Calculated properties

MoZrVS6 [P3m1]
functional: DFT-LDA
remark: doubtful: it includes the strain energy of another functional's geometry
formation energy: -1.1 eV per atom

Ca2Pd3As [R-3m]
functional: WC
remark: doubtful: it includes the strain energy of another functional's geometry
formation energy: -0.8 eV per atom

C10H10Cl2HgN6O2 [P-1], at 1.5 GPa
functional: DD-RSH-CAM
computed band gap: 5.3 eV

Li3SbO4 [I4/mmm]
functional: r2SCAN meta-GGA
volume: 9 Å³ per atom
experimental value: Li3SbO4 (P2/c): volume = 9.49 Å³/atom (293 K, diffraction)

TaCo8 [I4/mmm]
functional: EAM (force field)
bulk modulus: 187 GPa

NaAuS2 [C2/m]
functional: DFT (PBEsol)
density: 5.225 g/cm³
mean distance to the nearest neighbour: 2.475 Å
lattice constant a: 8.785 Å
lattice constant b: 3.547 Å
lattice constant c: 6.910 Å
β of the conventional cell: 123.0 °

alpha-AgAlO2
functional: DFT (PBEsol)
elastic constant C33: 498.9 GPa
elastic constant C44: 19.97 GPa
Poisson's ratio (Hill average): 0.334

MnRu5Si4 [P4/mmm]
functional: r2SCAN meta-GGA
remark: not the ground state
net magnetic moment: 0.4 μB per atom

Rh3Ni7 [C2/m]
functional: vdW-DF-cx
remark: doubtful: it includes the strain energy of another functional's geometry
formation energy: 0.0 eV per atom

BaZn2Si [P63/mmc]
functional: r2SCAN+SOC
volume: 24 Å³ per atom

Na2AgCl [Cmcm]
functional: DFT (PBEsol)
density of states within about 0.2 eV of the Fermi level: 0.174 states/eV per atom
shear modulus (Hill average): 8.09 GPa
Young's modulus (Hill average): 21.50 GPa
Poisson's ratio (Hill average): 0.328
longitudinal speed of sound in a polycrystal: 3.105 km/s
transverse speed of sound in a polycrystal: 1.570 km/s

Cd2GeSe4 [I-4]
functional: r2SCAN meta-GGA
volume: 27 Å³ per atom